Computed values

formula	symmetry	case	theory	remark	result	observed
CaSnBi2	P4/mmm	-	DFT-r2SCAN	-	formation energy -0.37 eV/atom	-
LiCa2Pd3	R-3m	-	DFT-PBEsol	-	magnetic moment 0.00 μB/atom	-
Ti3S4	P63/m	-	r2SCAN, for the best-conducting or the mean polarisation	above a zero of ε1 at 0.42 eV that is too damped to count	energy of the lowest plasmon for the best-conducting or the mean polarisation 2.79 eV	-
chalcostibite CuSbS2	Pnma	-	r2SCAN+D4	-	holes' least distance to the next band, among the states near their edge 0.00 eV; hole mass in the lightest direction 2.01 mₑ; hole mass in the heaviest direction 3.41 mₑ; holes' distance to the next band at their edge 0.13 eV; ratio of the heaviest to the lightest electron mass within the layers 1.3; electron mass in the lightest direction within the layers 0.41 mₑ	-
RbAgTe	P4/nmm	-	r2SCAN+rVV10	-	magnetic moment 0.00 μB/atom	-
lead(II,IV) oxide (Pb3O4)	Pbam	-	DFT-HSE06	-	computed band gap 1.87 eV	Pb3O4 (red lead, P42/mbc): band gap = 2.25 eV
Y3Rh7Si2	R-3m	-	r2SCAN+rVV10	-	spin polarisation of the current, negative for the minority spin 0.0 %; root-mean-square Fermi velocity 2.27 10⁵ m/s; lowest plasma frequency of any direction 2.23 eV; resistivity times mean free path 19.2 10⁻¹⁶ Ω m²; resistivity times mean free path, along the best axis 13.1 10⁻¹⁶ Ω m²; resistivity times mean free path, along the worst axis 24.9 10⁻¹⁶ Ω m²	-
MgNpO4	Cmmm	-	DFT-r2SCAN	-	formation energy -3.04 eV/atom	-
Hg2HfCl6	P-1	-	HSE06+D3	-	formation energy -1.43 eV/atom	-
Sn4O(PO4)2	I-4	-	DFT-r2SCAN	-	magnetic moment 0.00 μB/atom	-
Zr2B2S	P63/mmc	-	DFT-PBE	-	formation energy -1.25 eV/atom	-
Tl2HgSiTe4	I-42m	-	r2SCAN+rVV10	-	lowest optical vibration at Γ 21 cm⁻¹; highest vibration at Γ, with the longitudinal shift 345 cm⁻¹	-
PrPt	Pnma	-	r2SCAN+rVV10	-	formation energy -1.18 eV/atom	PrPt (Cmcm): formation enthalpy = -206.9 kJ/mol, or -1.072 eV/atom (298 K, high temperature calorimetry)
copper monotelluride (CuTe)	F-43m	-	isotropic Eliashberg theory in PBEsol	-	superconducting temperature by isotropic Eliashberg theory 1.0 K	-
rubidium germanium bromide (RbGeBr3)	R3m	-	optB86b-vdW	-	volume 33.3 Å³/atom	RbGeBr3 (Pna21): volume = 34.80 Å³/atom (diffraction)
2H-lead(II) iodide	-	temperature: 300, bands: hse06, carriers: electrons, doping: 19	strained cells' stresses (r2SCAN+rVV10)	-	longitudinal modulus, as AMSET was given it 24 GPa	-
YPtIn2	Cmcm	-	DFT-r2SCAN	-	volume 22.0 Å³/atom	-
aluminium phosphate (AlPO4)	Cmmm	-	DFT-HSE06	-	magnetic moment 0.00 μB/atom	-
alpha-lithium boron nitride	-	-	DFT-r2SCAN	-	volume 9.3 Å³/atom	volume = 9.45 Å³/atom (diffraction)
1T-SnSeS	-	-	r2SCAN+rVV10	-	computed Kane energy of the transition across the least direct gap 0.33 eV; computed height of the onset of absorption above the band gap 0.56 eV	-
Sr2Zn2Br	P63/mmc	-	r2SCAN+rVV10	-	formation energy -0.90 eV/atom	-
RbMnS2	C2/c	-	r2SCAN+rVV10, averaged at 300 K	-	mean hole mass 3.24 mₑ	-
SrCaPt	F-43m	wavelength: 633, thickness: 10	DFT-PBEsol	-	least plasma energy over polarisations 2.05 eV; ratio of the second-greatest to the greatest of the three principal plasma energies 1; width of the clear window above the lowest plasmon 0.00 eV; reflectance at 633 nm 67 %; plasmonic quality −ε1/ε2 at 633 nm 0.76; lightness L* 85	-
arsenolite (tetraarsenic hexoxide)	-	gap: G0W0	the Bethe-Salpeter equation (on r2SCAN's bands)	-	binding energy of the lowest singlet exciton by the Bethe-Salpeter equation 1.412 eV; height of the first bright exciton above the lowest singlet 185 meV; separation of the lowest singlet from the first that isn't dark 185 meV; total oscillator strength of the first bright exciton 2.34 per nm³; best-polarised oscillator strength of the first bright exciton 2.3 per nm³; height of the lowest singlet exciton above the lowest triplet 543.6 meV	-
RuPtP	F-43m	-	phonons alone in r2SCAN, at 300 K	-	mean free path of electrons at 300 K in r2SCAN 20.0 nm	-
Pd2CuZn	Fm-3m	-	DFT-r2SCAN	-	phonon-limited resistivity at 300 K along the best direction in r2SCAN 2.70 μΩ cm; ratio of the highest to the lowest resistivity by direction in r2SCAN 1; phonon-limited resistivity at 77 K by Ziman's formula in r2SCAN 0.47 μΩ cm; rise of the phonon-limited resistivity with temperature at 300 K in r2SCAN 0.355 % per K; Drude lifetime of the electrons at 300 K in r2SCAN 52.7 fs; plasma energy in r2SCAN 5.86 eV	-
Th2SnTe	R-3m	-	DFT-r2SCAN	-	energy above competing phases 15 meV/atom; states at Fermi level 0.76 per eV per atom	-
Ti2V3Ga3	I4/m	-	DFT-r2SCAN	-	density 6.32 g/cm³; cohesive energy 4.37 eV/atom; states at Fermi level 0.64 per eV per atom	-
K3V5O14	P31m	-	r2SCAN+rVV10	-	computed band gap 2.45 eV	-
Mg2PdPt	P4/mmm	-	DFT-r2SCAN	-	density 9.35 g/cm³; energy above competing phases 9 meV/atom; cohesive energy 4.12 eV/atom; states at Fermi level 0.22 per eV per atom	-
orthorhombic thallium(I) iodide	-	-	rev-vdW-DF2	-	exfoliation energy 19.2 meV/Å²	-
Mg3ZrN2	P-3m1	-	phonons alone in r2SCAN, at 300 K	-	mean free path of electrons at 300 K in r2SCAN 17.0 nm	-